Simulation summary

According to r²SCAN+rVV10, against HSE06's band edges, a Ga substitutional on Ge (GaGe) in orthorhombic GeS₂ has a deepest defect level measured from the nearest band edge of 1.05 eV and a dopant acceptor ionisation energy from the valence-band edge of 1.05 eV.

According to r²SCAN+rVV10, Ba4Mg3AsO (I4/mcm) has a formation energy per atom of -0.94 eV/atom.

According to an estimate of Ce³⁺'s light (r²SCAN+U ΔSCF and a learned potential's force constants), Ba₂CaZrH₂O₄ (P4/mbm) has a predicted Stokes shift ΔS of the Ce³⁺ activator of 0.59 eV and an estimated PL linewidth of each Ce(III) doublet component at room temperature of 394 meV.

At the DFT-HSE06 level, NaLiO (Pnma) shows a calculated E_g^dir of 5.43 eV.

According to r²SCAN+rVV10, with faces that a learned potential relaxed and DFT didn't, Ca3Al2F12 (Ia-3d) has an E_f (5 nm NP, from slabs relaxed by MLIP, not DFT) of -3.988 eV/atom.

According to r²SCAN+D4, TaTe₂ (C2/m) has a shear modulus of elasticity of 27 GPa and an E-modulus of 67 GPa.

According to DFT-r2SCAN, Al₃BC₃ (P6₃/mmc) has a K_0 of 159 GPa. In experiments on Al3BC3 (phase not stated), the bulk modulus is 123 GPa (ceramic).

According to r²SCAN+rVV10, NaGaTi₂O₆ (Cmcm) has a ρ of 3.98 g cm⁻³, an energy relative to the most stable decomposition products of 46 meV per atom and a cohesive energy per atom of 5.95 eV/atom.

At the r²SCAN+rVV10 level, Sn₂Nb₂O₇ (P1) shows a K_0 of 69 GPa.

At the DFT-r2SCAN level, Mg₁₇Ga₁₂ (I4̄3m) shows a ρ of 3.72 g cm⁻³, an energy relative to the most stable decomposition products of 52 meV per atom, a cohesive energy per atom of 2.29 eV/atom and a N(E_F) of 0.32 per eV per atom.

At the DFT-r2SCAN level, a (0001)-oriented surface of Zr₁₀Te₁₁ (P3m1) shows an E_surf of 0.08 J/m2.

According to DFT-r2SCAN, TaMoC (C2/m) has a K_0 of 272 GPa.

According to r²SCAN+rVV10, a (116)-oriented surface of InAlSb₂ (I4̄2d) has an E_surf of 0.74 J/m2.

According to DFT-r2SCAN, RaIrGa₄ (Pmma) has a volume per atom of 22.2 Å^3/atom.

At the DFT-r2SCAN level, a (110)-oriented surface of Pd₂ZnSi (Fm3̄m) shows a work function of 4.87 eV.

At the HSEsol level, K3BiCl6 (P21/c) shows a calculated energy band gap of 5.12 eV.

According to HSE06, as a correction to r²SCAN+rVV10, a (010)-oriented surface of AsP₃S₆ (P1̄) has an E_vac − E_VBM (HSE06) of 6.32 eV and a HSE06 electron affinity of 3.60 eV.

At the DFT-r2SCAN level, LiReO₃ (Pccn) shows a formation energy per atom of -1.82 eV/atom.

At the RPBE level, a (311̄)-oriented surface of Zr₂Tc₂C₃ (C2/m) (remark: on (31−1), C next to C, Tc and Zr, O to Zr) shows a dissociation barrier of adsorbed CO (RPBE) of 1.26 eV and a RPBE energy of the CO dissociation transition state relative to the gas-phase molecule and clean surface of -0.07 eV.

According to r²SCAN+U, Cs₆InGaNb₈W₈O₄₈ (P1) has a K_0 of 99 GPa.

At the rev-vdW-DF2 level, (C3AsN3F8)3(C3AsN3IF7) (P1) shows a formation energy per atom of -1.20 eV/atom.

According to DD-RSH-CAM with spin-orbit coupling, Cs₂BaMgH₆ (Fm3̄m) has a calculated energy band gap of 4.48 eV.

At the DFT-r2SCAN level, Ru₂PdPt (P2/m) shows a K_0 of 266 GPa.

According to DFT-HSE06, CuZnGaSe₃ (Cm) has a volume per atom of 22.5 Å^3/atom.